Computed values

Formula	Symmetry	System	Functional	Result	measured
MgSiO3 post-perovskite	-	-	CHGNet 0.3.0 (machine-learned potential)	V/N 8 Å3/atom	MgSiO3 (Pbca): volume = 10.39 Å³/atom (diffraction)
orthorhombic TaCo5	Cmmm, #65	magnetic ordering: ferromagnetic	r²SCAN	net magnetic moment μ 1.1 μB per atom	-
rhombohedral CsOsF6	R-3m, #166	uniaxial [1-100] strain of +1%, laterally clamped	DD-RSH-CAM	calculated VBM–CBM gap 8.2 eV	-
monoclinic AgSbS2	C2/c, #15	-1.2% (100) biaxial strain	r²SCAN	strain energy per atom 0.867 meV atom⁻¹; mean in-plane stress σ_∥ (positive = tensile) -0.453 GPa	-